Calculated properties

Task: estimate the PBE result for CuSbZr₂O₆ (P4/mmm).
Answer: energy of formation -1.97 eV per atom

Q: What does AM05 give for Fe₂Pt (P3̄m1)?
A: The energy of formation is 0.03 eV per atom.

Q: What does PBE give for Ag₂Cl₃ (R3̄c)?
A: The energy of formation is -0.41 eV per atom.

Q: What does LAK give for ZrNbSn2S4Se4 (P3m1) (remark: doubtful: it includes the strain energy of another functional's geometry)?
A: The energy of formation is -0.85 eV per atom.

Task: estimate the PBE+D3(BJ) result for ZrWSSe₃ (P3m1).
Answer: energy of formation -0.91 eV per atom

Task: estimate the PET-MAD-S 1.6+D3(BJ) (machine-learned potential) result for Al₂YSc₂N₅ (C2/m).
Answer: energy of formation -1.80 eV per atom

Q: What does PBEsol give for VN (Fm-3m)?
A: The energy of formation is -1.20 eV per atom.
When VN (Fm-3m) is measured, the formation enthalpy is -217.1 kJ/mol (combustion calorimetry).

Task: estimate the PET-OMat-S (machine-learned potential) result for ZnHg₂Te₃ (C2).
Answer: energy of formation -0.19 eV per atom

Q: What does LAK give for Al2O3 (Pna21) (remark: doubtful: it includes the strain energy of another functional's geometry)?
A: The energy of formation is -3.32 eV per atom.
As measured, Al2O3 (Pna21) has a formation enthalpy of -397 kcal/mol (κ, 298 K).

Task: estimate the SCAN result for BaSrZr2O6 (P4/mmm) (remark: doubtful: it includes the strain energy of another functional's geometry).
Answer: energy of formation -3.66 eV per atom

Task: estimate the PET-OMat-S (machine-learned potential) result for VNbTa₂C₂ (P3m1).
Answer: energy of formation -0.54 eV per atom

Task: estimate the PBE result for a freestanding sheet of BiSbSeTe₂.
Answer: energy of formation -0.24 eV per atom

Task: estimate the PBE+D3(BJ) result for HgCaCl₃ (R3c) (remark: doubtful: it includes the strain energy of another functional's geometry).
Answer: energy of formation -1.60 eV per atom

Task: estimate the PET-OMAD-S (machine-learned potential) result for Ga₃In₂BN₆ (P3m1).
Answer: energy of formation -0.23 eV per atom

Task: estimate the PBE result for ZnCa₂Ge (Fmmm).
Answer: energy of formation -0.44 eV per atom

Task: estimate the PET-OMat-S (machine-learned potential) result for Sn₆Ni₃Co₃Mg (Cmm2).
Answer: energy of formation -0.11 eV per atom

Task: estimate the PBE result for Ni2VSi (Pmm2).
Answer: energy of formation -0.32 eV per atom

Q: What does r2SCAN give for SnHfPb₂O₆ (C2/m)?
A: The energy of formation is -2.18 eV per atom.

Task: estimate the PET-OMat-S (machine-learned potential) result for Ta3CrVC5 (R3m).
Answer: energy of formation -0.41 eV per atom

Task: estimate the SevenNet-0 (machine-learned potential) result for PbSn3O8 (Cmmm).
Answer: energy of formation -1.46 eV per atom

Task: estimate the PBEsol result for In₆P₂As₃Sb (P3m1).
Answer: energy of formation -0.04 eV per atom

Q: What does PBEsol give for W₂TiHfSi₄ (Pmm2)?
A: The energy of formation is -0.32 eV per atom.

Task: estimate the vdW-DF-C09 result for TiHfSr₂O₆ (C2/m).
Answer: energy of formation -3.65 eV per atom

Q: What does LAK give for ZrGeO₄ (Cmmm) (remark: doubtful: it includes the strain energy of another functional's geometry)?
A: The energy of formation is -2.73 eV per atom.